Computed values

AuCa2O2Cl in R-3m | r2SCAN+rVV10 | calculated Eg^dir: 3.27 eV
Y2Bi3O6I3 in Fmm2 | HSE06 | calculated Eg^dir: 3.24 eV
PbRbF3 in Pnma | HSE06 | calculated Eg^dir: 5.96 eV
Ba3Sb2 in P-3m1 | HSE06 | calculated Eg^dir: 1.13 eV
CuAlS2 in P3m1 | HSE06 | calculated Eg^dir: 2.79 eV; vs observed: CuAlS2 (I-42d): band gap = 3.35 eV
Hg3AsS4Cl in P6_3mc | HSE06 | calculated Eg^dir: 2.72 eV
Zn4RbAs3 in P6_3/mmc | HSE06 | calculated Eg^dir: 0.31 eV; vs observed: Zn4RbAs3 (P4/mmm): band gap = 0.58 eV (polycrystal, Arrhenius fit of intrinsic resistivity above 595 K)
NaF2 in I4/mmm | HSE06 | calculated Eg^dir: 3.57 eV
CsPdCl3 in Ibam | HSE06 | calculated Eg^dir: 3.07 eV
Sn2CsI5 in Cmmm | HSE06 | calculated Eg^dir: 1.10 eV
PdSnI6 in R3 | HSE06 | calculated Eg^dir: 0.66 eV
CsKI2Cl2 in I4mm | HSE06 | calculated Eg^dir: 2.96 eV